{"formula": "ZrSc3N4", "sg": "Cmmm", "case": "neutral Zr monovacancy (VZr), cell size N_atoms = 32", "xc": "HSE06", "density of states N(E) averaged over approximately E_F ± 0.4 eV [states/eV per atom]": 0.001}
{"formula": "(11-20) ZnCdMg2Se4 surface", "sg": "P3m1", "case": "6.3 Å thick film", "xc": "PBEsol", "IP [eV]": 5.90}
{"formula": "LiTaCoAl", "sg": "F-43m", "case": "neutral Ta vacancy, 32-atom cell, from the pure elements", "xc": "PBEsol", "defect formation enthalpy ΔH_f [eV]": 2.45}
{"formula": "Mn3Fe2Si3", "sg": "P63/mcm", "case": "Mg substituting for Mn, 1 in 12", "xc": "HSE06", "density of states N(E) averaged over approximately E_F ± 0.4 eV [states/eV per atom]": 0.272, "degree of spin polarisation around E_F [%]": -28.30, "net spin magnetic moment per cell [μB]": 50.31, "maximum local spin moment [μB]": 3.618}
{"formula": "(100) ZnCu3Ni4 surface", "sg": "I4/mmm", "case": "7.9 Å thick film", "xc": "r2SCAN", "remark": "doubtful: the cells may be in different spin or electronic states, so their differences needn't come from the stated change", "E_vac − E_F [eV]": 4.93}
{"formula": "La2O", "sg": "P4/mmm", "case": "neutral O monovacancy (VO), lanthanum-rich, 24 atoms/cell", "xc": "r²SCAN+rVV10", "defect formation enthalpy ΔH_f [eV]": 0.69}
{"formula": "Sn2W2Te3S5", "sg": "P1", "xc": "optB88-vdW", "remark": "doubtful: the cells may differ in a second way, such as a distortion that only some of them made, so their differences needn't come from the stated change", "density of states N(E) averaged over approximately E_F ± 0.4 eV [states/eV per atom]": 0.478}
{"formula": "Cu3SbS4", "sg": "P-43m", "xc": "PET-OMAD-S (machine-learned potential)", "ΔE_f [eV atom⁻¹]": -0.26, "measured": "Cu3SbS4 (I-42m): formation enthalpy = -248 kJ/mol (powder, 298 K, EMF)"}